First-principles data

When Ag_Zr in monoclinic zirconium orthogermanate [#15] (1 out of 4) is calculated with revM11 (remark: doubtful), the calculated maximum bandgap in the neighbourhood of the Fermi energy is 5.778 eV. When Au_Se (site 2 of 2) in epsilon-gallium monoselenide (1 out of 16) is calculated with PBEsol (remark: doubtful: the moment doesn't fit the electron count, so bands are partly filled on this k-mesh), the calculated maximum bandgap in the neighbourhood of the Fermi energy is 0.230 eV and the calculated energy of the lowest unoccupied state relative to the highest occupied state is 0.000 eV. In the lab, undoped GaSe (P-6m2) shows a band gap of 2.0 eV (300 K). When a free-standing 2D crystal of BrHHfS is calculated with HSE06, the calculated maximum bandgap in the neighbourhood of the Fermi energy is 3.313 eV and the calculated energy of the lowest unoccupied state relative to the highest occupied state is 3.313 eV. We ran HSE06 on C_N (site 7 of 8) in monoclinic ordered In0.625Ga0.375N [#6] (1 out of 16) and found that its calculated maximum bandgap in the neighbourhood of the Fermi energy is 0.695 eV and its calculated energy of the lowest unoccupied state relative to the highest occupied state is 0.000 eV. When Zr_Sc (site 3 of 3) in monoclinic ordered Sc0.375In0.375Al0.25N [#5] (1 out of 6) is calculated with HSE06, the calculated maximum bandgap in the neighbourhood of the Fermi energy is 2.959 eV and the calculated energy of the lowest unoccupied state relative to the highest occupied state is 0.000 eV. When Sb_Se in a sheet of I2Mg2Se (1 out of 7) is calculated with N12-SX, the calculated maximum bandgap in the neighbourhood of the Fermi energy is 1.566 eV, the calculated energy of the lowest unoccupied state relative to the highest occupied state is 1.351 eV, the total spin magnetic moment of the cell is 1 μB and the largest single-site spin moment (m_max) is 0.449 μB. When Ir_Ga in rhombohedral gallium monosulfide [#166] (1 out of 14) is calculated with mBEEF, the calculated maximum bandgap in the neighbourhood of the Fermi energy is 0.744 eV and the calculated energy of the lowest unoccupied state relative to the highest occupied state is 0.744 eV. Experimentally, GaS (3-layer polytype, R-3m) has a band gap of 2.55 eV (film, room-temperature photoluminescence). We ran OFR2 on Fe_Cu in chalcopyrite BCuSe2 (1 out of 8) and found that its calculated maximum bandgap in the neighbourhood of the Fermi energy is 1.093 eV and its calculated energy of the lowest unoccupied state relative to the highest occupied state is 1.093 eV. We ran HSE06 on F_O in orthorhombic La2OS2 [#72] (1 out of 6) and found that its calculated maximum bandgap in the neighbourhood of the Fermi energy is 1.811 eV and its calculated energy of the lowest unoccupied state relative to the highest occupied state is 0.000 eV. We ran HSE06 on Ag_Cu in orthorhombic Cu2MgSe4Si [#31] (1 out of 8) and found that its calculated maximum bandgap in the neighbourhood of the Fermi energy is 2.071 eV and its calculated energy of the lowest unoccupied state relative to the highest occupied state is 2.071 eV. When Be substituting for Al (site 3 of 3) in Al6As5Sb [P-4m2] (1 in 12) is calculated with PBEsol, the calculated maximum bandgap in the neighbourhood of the Fermi energy is 0.715 eV and the calculated energy of the lowest unoccupied state relative to the highest occupied state is 0.000 eV. When Bi_S (site 2 of 3) in orthorhombic silver orthothiophosphate [#31] (1 out of 16) is calculated with HSE06, the calculated maximum bandgap in the neighbourhood of the Fermi energy is 0.837 eV and the calculated energy of the lowest unoccupied state relative to the highest occupied state is 0.000 eV. As measured, undoped Ag3PS4 (Pmn21) has an optical gap of 2.43 eV (at room temperature, by diffuse reflectance). We ran HSE06 on neutral Vac_S (site 2 of 3) in triclinic ordered Cd0.125Hg0.875S0.375Te0.625 [#1] (supercell size: 32 atoms) and found that its calculated maximum bandgap in the neighbourhood of the Fermi energy is 0.981 eV and its calculated energy of the lowest unoccupied state relative to the highest occupied state is 0.981 eV. We ran HSE06 on Hf_Sb in trigonal Ba3NiO9Sb2 [#164] (1 out of 4) and found that its calculated maximum bandgap in the neighbourhood of the Fermi energy is 1.909 eV, its calculated energy of the lowest unoccupied state relative to the highest occupied state is 0.000 eV, its total spin magnetic moment of the cell is 3 μB and its largest single-site spin moment (m_max) is 1.727 μB. We ran rVV10 on monoclinic ClPd3Pt3S11 [#12] (middle impurity pair) and found that its calculated maximum bandgap in the neighbourhood of the Fermi energy is 0.257 eV and its calculated energy of the lowest unoccupied state relative to the highest occupied state is 0.000 eV. When Ga_Cd (site 1 of 2) in monoclinic ordered Mg0.5Cd0.25Zn0.25O [#6] (1 out of 4) is calculated with HSE06, the calculated maximum bandgap in the neighbourhood of the Fermi energy is 2.357 eV and the calculated energy of the lowest unoccupied state relative to the highest occupied state is 0.000 eV. We ran DD-RSH-CAM on sulvanite-type copper vanadium telluride and found that its calculated maximum bandgap in the neighbourhood of the Fermi energy is 1.209 eV and its calculated energy of the lowest unoccupied state relative to the highest occupied state is 1.209 eV. When MgZnMo2N4 [P-3m1] is calculated with BEEF-vdW, the calculated maximum bandgap in the neighbourhood of the Fermi energy is 0.637 eV and the calculated energy of the lowest unoccupied state relative to the highest occupied state is 0.637 eV. When a neutral Al-on-Fe antisite in NaFeAlH6 [P312] (72-atom cell) is calculated with WC, the calculated maximum bandgap in the neighbourhood of the Fermi energy is 1.110 eV and the calculated energy of the lowest unoccupied state relative to the highest occupied state is 0.000 eV. We ran HSE06 on Ga_In in tetragonal indium sesquitelluride [#109] (1 out of 12) and found that its calculated maximum bandgap in the neighbourhood of the Fermi energy is 2.023 eV and its calculated energy of the lowest unoccupied state relative to the highest occupied state is 2.023 eV. In the lab, undoped In2Te3 (α, F-43m) shows a band gap of 1.1 eV (298 K). When hexagonal YGaO3 [P63cm] is calculated with GW (G0W0@r2SCAN), the calculated maximum bandgap in the neighbourhood of the Fermi energy is 5.053 eV and the calculated energy of the lowest unoccupied state relative to the highest occupied state is 5.053 eV. We ran B1WC on Bi_Se in hexagonal FrScSe2 [#194] (1 out of 16) and found that its calculated maximum bandgap in the neighbourhood of the Fermi energy is 0.805 eV and its calculated energy of the lowest unoccupied state relative to the highest occupied state is 0.000 eV. When a neutral S vacancy in Cs2Al2P2S [C2/m] (35-atom cell) is calculated with r²SCAN, the calculated maximum bandgap in the neighbourhood of the Fermi energy is 1.232 eV and the calculated energy of the lowest unoccupied state relative to the highest occupied state is 1.232 eV. We ran HSE06+D3(BJ) on Te substituting for At (site 1 of 2) in LaFAt2 [R3m] (1 in 14) and found that its calculated maximum bandgap in the neighbourhood of the Fermi energy is 2.403 eV, its calculated energy of the lowest unoccupied state relative to the highest occupied state is 0.000 eV, its total spin magnetic moment of the cell is 1 μB and its largest single-site spin moment (m_max) is 0.557 μB. When Ti_Ca in orthorhombic perovskite calcium zirconium trioxide (1 out of 8) is calculated with r²SCAN, the calculated maximum bandgap in the neighbourhood of the Fermi energy is 3.480 eV and the calculated energy of the lowest unoccupied state relative to the highest occupied state is 0.596 eV. When Si substituting for As (next to 2 Ga and 2 In) in InGa3PAs3 [P1] (1 in 12) is calculated with HSE06, the calculated maximum bandgap in the neighbourhood of the Fermi energy is 0.739 eV and the calculated energy of the lowest unoccupied state relative to the highest occupied state is 0.000 eV. We ran HSE06 on chalcopyrite copper gallium ditelluride and found that its calculated maximum bandgap in the neighbourhood of the Fermi energy is 1.403 eV and its calculated energy of the lowest unoccupied state relative to the highest occupied state is 1.403 eV. When it is measured, the band gap is 1.23 eV (chalcopyrite). We ran vdW-DF2 on neutral Vac_Y in rhombohedral InSe2Y [#166] (supercell size: 28 atoms) and found that its calculated maximum bandgap in the neighbourhood of the Fermi energy is 1.010 eV and its calculated energy of the lowest unoccupied state relative to the highest occupied state is 0.000 eV. We ran HISS on a free-standing 2D crystal of GeO6Pd2 and found that its calculated maximum bandgap in the neighbourhood of the Fermi energy is 4.277 eV and its calculated energy of the lowest unoccupied state relative to the highest occupied state is 4.277 eV. When C_S in orthorhombic silicon(IV) sulfide (1 out of 24) is calculated with HSE06+D3(BJ), the calculated maximum bandgap in the neighbourhood of the Fermi energy is 2.469 eV, the calculated energy of the lowest unoccupied state relative to the highest occupied state is 2.469 eV, the total spin magnetic moment of the cell is 2 μB and the largest single-site spin moment (m_max) is 0.991 μB. When a neutral Se vacancy (site 5 of 6) in Na2In2GeSe6 [Cc] (44-atom cell) is calculated with r²SCAN, the calculated maximum bandgap in the neighbourhood of the Fermi energy is 1.833 eV and the calculated energy of the lowest unoccupied state relative to the highest occupied state is 1.833 eV. As measured, undoped Na2In2GeSe6 (Cc) has a band gap of 2.47 eV (powder, UV-vis-NIR diffuse reflectance). We ran HSE06 on Bi_Te in orthorhombic AgLaS2SrTe [#63] (doped with 16.7% bismuth) (remark: doubtful: the cells may be in different spin or electronic states, so their differences needn't come from the stated change) and found that its calculated maximum bandgap in the neighbourhood of the Fermi energy is 0.667 eV, its total spin magnetic moment of the cell is 1 μB and its largest single-site spin moment (m_max) is 0.232 μB.